Task: estimate the PET-OMAD-S (machine-learned potential) result for L12 NbIr₃ (under an applied pressure of 2 GPa) (remark: without LO-TO splitting).
Answer: maximum zone-center phonon frequency (no LO-TO splitting) 169 cm^-1

Experimentally, Sb2Se3 (Pnma) has a highest zone-centre phonon of 213 cm⁻¹ (at 300 K, by Raman spectroscopy, on a single crystal).
Task: estimate the rev-vdW-DF2 result for Sb₂Se₃ (P-3m1) (remark: without LO-TO splitting).
Answer: maximum zone-center phonon frequency (no LO-TO splitting) 202 cm^-1